Computed values

According to DFT (PBEsol), LiEuPSe4 (space group #40) has a calculated min. direct gap of 0.06 eV. As measured, it has a band gap of 2.0 eV. At the PBE+D3 level, copper(II) metaborate (space group #122) shows a lattice parameter a of 11.539 Å and a c of 5.652 Å. In experiments on it, a = 11.497, c = 5.629 Å (single crystal, 298 K, single-crystal X-ray diffraction).